{"formula": "CuAu-ordered GaAlAs₂", "xc": "TASK", "computed smallest direct gap [eV]": 2.178}
{"formula": "berndtite (tin disulfide)", "sg": "P3̄m1", "case": "under an applied pressure of 4.5 GPa", "expt.": "SnS2 (P-3m1) at ambient pressure: smallest direct gap = 2.88 eV (optical measurement)", "xc": "PBEsol+D3(BJ)", "computed smallest direct gap [eV]": 1.527}
{"formula": "α-quartz SiO2", "sg": "P3121", "expt.": "SiO2 (P42/mnm): optical gap = 8.75 eV (single crystal, 290 K, optical absorption threshold)", "xc": "revPBE", "computed smallest direct gap [eV]": 6.730}
{"formula": "2H-silicon carbide", "sg": "P6₃mc", "expt.": "SiC (3C, F-43m): smallest direct gap = 5.8 eV (X5v-X1c critical point transition, assigned with band calculation, reflectivity)", "xc": "HSE06@PBE", "computed smallest direct gap [eV]": 5.075}